Crystal; Symmetry; System; measured; Theory; Remark; Volume per atom [Å^3/atom]
Co3Pd5; P2/m, monoclinic; -; -; MACE-MPA-0 (machine-learned potential); not the ground state; 14.0
Zn5SnSe4Te2; Pmm2, orthorhombic; -; -; r2SCAN; -; 22.2
Ba2Mg2Sb3; C2/m, monoclinic; uniaxially strained by +1% along [001]; -; r2SCAN; -; 34.8
ordered ZnTe0.5Se0.5; P-4m2, tetragonal; -; -; LAK; -; 26.9
KBa2O6Cl; R-3m, rhombohedral; -; -; PBEsol; -; 13.8
ordered Mg0.4Zn0.6O; Imm2, orthorhombic; (001) plane strained biaxially by -3%; -; r2SCAN; -; 11.6
LiNbO3-type MgTiO3; R3c; +1% biaxial strain in the (0001) plane; unstrained MgTiO3 (R-3): volume 10.25 Å³/atom (diffraction); rigid-ion Morse (force field); -; 10.4
SO2; Aea2, orthorhombic; -; volume 18.45 Å³/atom (143 K, diffraction); rev-vdW-DF2; -; 17.3
ZnS; P3m1, trigonal; (10-10) plane strained biaxially by -1%; unstrained ZnS (16-layer polytype, P63mc): volume 19.78 Å³/atom (diffraction); PET-OMAD-S (machine-learned potential); -; 19.0
SiSe; Imma, orthorhombic; -; -; LDA; -; 25.5
C4Br2F6Te; C2/c, monoclinic; -; -; SevenNet-0+D3(BJ) (machine-learned potential); -; 18.0
ZrNi2Zn3; P6/mmm, hexagonal; -; -; PBEsol; -; 13.8